According to DFT (r2SCAN), substitutional barium on the niobium site in rock-salt NbC (No. 225) (substituted fraction x = 1/16) has a cell length a of 4.554 Å, an average of the 6 shortest interatomic distances from the doping site of 2.459 Å and a ΔV/V (per-atom volumes) of 4.984 %.

At the DFT (r2SCAN) level, IrPdCoNiSi2 (No. 25) shows a polycrystalline transverse sound velocity of 2.777 km s⁻¹ and a θD from the mean sound velocity of 402.3 K.

According to r2SCAN0, a neutral selenium antisite on the lead site in PbSe2 (No. 58) (24-site supercell) has a calculated widest band gap in the vicinity of the Fermi level of 0.845 eV and a calculated electronic gap between occupied and empty levels of 0.845 eV.

At the r2SCAN+SOC level, the LaYGeSe(11-20) surface (No. 160) (8.4-Å-thick slab) shows an E_vac − E_VBM of 3.45 eV.

According to hybrid DFT (HSE06), WPd2 (Immm) (remark: doubtful: it includes the strain energy of another functional's geometry) has a formation energy from the elements of -0.10 eV/atom.

According to DFT-PBEsol, substitutional calcium on the strontium site (next to 5 Ga and 2 Ge) in Sr4Ga3Ge (No. 25) (substituted fraction x = 1/16) has a density of states N(E) averaged over approximately EF ± 0.4 eV of 0.679 states/eV per atom.

According to SevenNet-l3i5 (machine-learned potential), HfTaRu2 (No. 225) has an atomic volume of 16.6 Å3/atom.

At the hybrid DFT (HSE06) level, the neutral antimony self-interstitial in Sr2Pd4P3Sb (No. 115) (30-atom supercell, referenced to the pure elements) (remark: doubtful: it includes the strain energy of another functional's geometry) shows an E_form of 0.52 eV.

According to DFT (LDA), the LaYBi2(11-20) surface (No. 166) (9.1-Å-thick slab) (remark: doubtful: it includes the strain energy of another functional's geometry) has a specific surface energy of 1.04 J m⁻².

At the DFT (r2SCAN) level, Zn4Sn3GeN8 (No. 1) shows a mass per unit volume of 6.424 g/cm³, a mean NN distance of 1.988 Å, a cell length a of 5.405 Å, a length of lattice vector b of 5.754 Å, a cell length c of 6.668 Å and a mean interatomic distance between germanium and its 4 nearest neighbouring atoms of 1.883 Å.

According to MACE-MPA-0 (machine-learned potential), the Nb2Se(100) surface (No. 12) (20.8-Å-thick slab) has a specific surface energy of 0.97 J m⁻².

According to DFT-PBEsol, the Ca2YAg(110) surface (No. 99) (5.2-Å-thick slab) has a specific surface energy of 0.68 J m⁻².

At the HISS level, a neutral missing oxygen atom (site 3 of 6) in MgCd3Zn2O6 (No. 6) (24-site supercell) shows a calculated widest band gap in the vicinity of the Fermi level of 2.128 eV and a calculated electronic gap between occupied and empty levels of 2.128 eV.

According to PET-OMAD-S (machine-learned potential), Be2Hg8Se6Te3S (No. 5) has a highest phonon frequency at q = 0 for the cell used in the calculation of 441.6 cm⁻¹ and a ΔH_mix relative to BeHg4Se3Te2 (Imm2) and BeHg4Se3S2 (Imm2) of 8.277 meV per atom.

Measurements on Pt3Al (P4/mbm) find a = 5.465, c = 7.804 Å (GaPt3 type, powder XRD with LaB6 standard). At the DFT-PBEsol level, tetragonal Pt3Al (No. 127) shows a cell length a of 5.448 Å and a cell length c of 7.847 Å.

According to DFT-PBEsol, SrZn2 (No. 194) has a density of states N(E) averaged over approximately EF ± 0.4 eV of 0.525 states/eV per atom.

At the hybrid DFT (HSE06) level, the Sc2Ru3In(100) surface (No. 65) (8.8-Å-thick slab) (remark: doubtful: it includes the strain energy of another functional's geometry) shows a specific surface energy of 2.01 J m⁻².

According to DFT (r2SCAN), the Au2ZnAl2(010) surface (No. 59) (4.3-Å-thick slab) has a specific surface energy of 0.97 J m⁻².

According to HSE06+D3, a sheet of SbAsO3 (P21/c) (3 layers) has a cleaving energy of 0.25 J m⁻².

According to HSEsol, Ta2WGe6 (No. 21) has a density of states N(E) averaged over approximately EF ± 0.4 eV of 0.236 states/eV per atom.

At the RPA@r2SCAN level, Ca3SO5 (Imm2) (remark: doubtful: the cell and its end members may not have kept one structure) shows a ΔH_mix relative to CaO2 (Immm) and CaS2 (Immm) of -14.97 meV per atom.

At the DFT-PBEsol level, a neutral missing yttrium atom in YLuSc2O6 (No. 146) (40-atom supercell, referenced to the pure elements) shows an E_form of 13.21 eV.

According to PET-OMat-S (machine-learned potential), Ba2EuCu6Al3 (No. 12) has a bulk modulus K of 50 GPa.

According to DFT (r2SCAN), Mo5S3Se7 (No. 8) (remark: doubtful: it includes the strain energy of another functional's geometry) has a formation energy from the elements of -0.82 eV/atom.